Comparing methods with experiment: superconducting temperature

MgCu2-type ScAl2
- calculated, r2SCAN meta-GGA: 0 K
- measured: 1.02 K (C15 (Cu2Mg type))

orthorhombic PdSi
- calculated, anisotropic Eliashberg theory in PBEsol: 0.1 K
- calculated, isotropic Eliashberg theory in PBEsol: 0 K
- calculated, r2SCAN, by McMillan's formula: 0.16 K
- calculated, isotropic Eliashberg theory in r2SCAN: 0.1 K
- calculated, r2SCAN meta-GGA: 0.14 K
- measured: 0.93 K (B31)
- measured: 0.9 K (MnP type, oP8)

La7Pd3 (P63mc)
- calculated, r2SCAN meta-GGA: 3 K
- calculated, r2SCAN, by Allen and Dynes formula: 3.3 K
- calculated, r2SCAN, by McMillan's formula: 3.2 K
- measured: 1.45 K (from the heat capacity's jump, on a polycrystal)

hcp Zr
- calculated, r2SCAN meta-GGA: 1.4 K
- calculated, anisotropic Eliashberg theory in r2SCAN: 1.4 K
- calculated, r2SCAN, by Allen and Dynes formula: 1.6 K
- calculated, isotropic Eliashberg theory in r2SCAN: 1.4 K
- calculated, r2SCAN, by McMillan's formula: 1.6 K
- measured: 0.54 K
- measured: 0.546 K (magnetic)

PdTe2 (P-3m1)
- calculated, Eliashberg theory (on r2SCAN's linear response, with PBEsol's spin-orbit correction), by isotropic Eliashberg theory: 1.3 K
- calculated, r2SCAN meta-GGA: 1.2 K
- calculated, PBEsol with spin–orbit coupling, by Allen and Dynes formula: 1.2 K
- calculated, PBEsol with spin–orbit coupling: 1 K
- calculated, PBEsol with spin–orbit coupling, by McMillan's formula: 1.1 K
- measured: 1.69 K (C6)
- measured: 1.7 K
- measured: 1.72 K (by heat capacity, on a single crystal)

Ni3ZnN (Pm-3m)
- calculated, anisotropic Eliashberg theory in PBEsol: 12 K
- calculated, isotropic Eliashberg theory in PBEsol: 11.2 K
- measured: 3 K (cubic anti-perovskite)

Pd4Se (P-421c)
- calculated, r2SCAN meta-GGA: 0 K
- measured: 0.42 K

Cr3Si-type Nb3Sb
- calculated, r2SCAN meta-GGA: 0.12 K
- calculated, r2SCAN, by Allen and Dynes formula: 0.14 K
- calculated, anisotropic Eliashberg theory in PBEsol: 0 K
- calculated, r2SCAN, by McMillan's formula: 0.14 K
- calculated, isotropic Eliashberg theory in PBEsol: 0 K
- measured: 0.2 K (A15)

CaPd2Ge2 (I4/mmm)
- calculated, r2SCAN, by Allen and Dynes formula: 2 K
- calculated, r2SCAN meta-GGA: 1.7 K
- calculated, r2SCAN, by McMillan's formula: 1.9 K
- measured: 1.69 K (from the heat capacity, on a single crystal)

rock-salt InTe
- calculated, r2SCAN, by McMillan's formula: 3.5 K
- calculated, isotropic Eliashberg theory in PBEsol: 1.7 K
- calculated, PBEsol with spin–orbit coupling: 1.8 K
- calculated, r2SCAN meta-GGA: 3.3 K
- calculated, isotropic Eliashberg theory in r2SCAN: 3.3 K
- measured: 3.5 K (NaCl type, high-pressure phase, approximate)
- measured: 2.2 K (B1)

CaPb3 (Pm-3m)
- calculated, PBEsol with spin–orbit coupling: 0.17 K
- calculated, PBEsol with spin–orbit coupling, by McMillan's formula: 0.19 K
- calculated, anisotropic Eliashberg theory in PBEsol: 0.1 K
- calculated, PBEsol with spin–orbit coupling, by Allen and Dynes formula: 0.2 K
- calculated, isotropic Eliashberg theory in PBEsol: 0.1 K
- measured: 0.84 K (L1_2)
- measured: 0.65 K (L1_2)
- measured: 0.4 K (L1_2)

SrPd2Ge2 (I4/mmm)
- calculated, r2SCAN meta-GGA: 3.2 K
- calculated, r2SCAN, by McMillan's formula: 3.6 K
- calculated, anisotropic Eliashberg theory in PBEsol: 2.8 K
- calculated, r2SCAN, by Allen and Dynes formula: 3.7 K
- calculated, anisotropic Eliashberg theory in r2SCAN: 3.5 K
- measured: 3.04 K
- measured: 3 K (ThCr2Si2 type, polycrystal, onset, magnetic susceptibility)
- measured: 3.12 K (ThCr2Si2 type, polycrystal, onset, magnetic susceptibility)

YNiGe3 (Cmmm)
- calculated, r2SCAN, by McMillan's formula: 0.5 K
- calculated, r2SCAN, by Allen and Dynes formula: 0.51 K
- calculated, r2SCAN meta-GGA: 0.44 K
- measured: 0.46 K (by electrical resistivity and heat capacity, on a polycrystal)

CaC2-type LuC2 (I4/mmm)
- calculated, r2SCAN, by McMillan's formula: 4.2 K
- calculated, r2SCAN, by Allen and Dynes formula: 4.3 K
- calculated, r2SCAN meta-GGA: 3.3 K
- measured: 3.33 K
- measured: 3.3 K (CaC2 type)

LaPd2Si2 (I4/mmm)
- calculated, r2SCAN, by McMillan's formula: 0.37 K
- calculated, r2SCAN meta-GGA: 0.32 K
- calculated, r2SCAN, by Allen and Dynes formula: 0.38 K
- measured: 0.39 K

rock-salt TiN
- calculated, anisotropic Eliashberg theory in PBEsol: 9.1 K
- calculated, isotropic Eliashberg theory in r2SCAN: 11.6 K
- calculated, r2SCAN, by Allen and Dynes formula: 13 K
- calculated, r2SCAN meta-GGA: 12 K
- calculated, isotropic Eliashberg theory in PBEsol: 8.6 K
- measured: 5.49 K
- measured: 5.6 K (rock-salt (B1))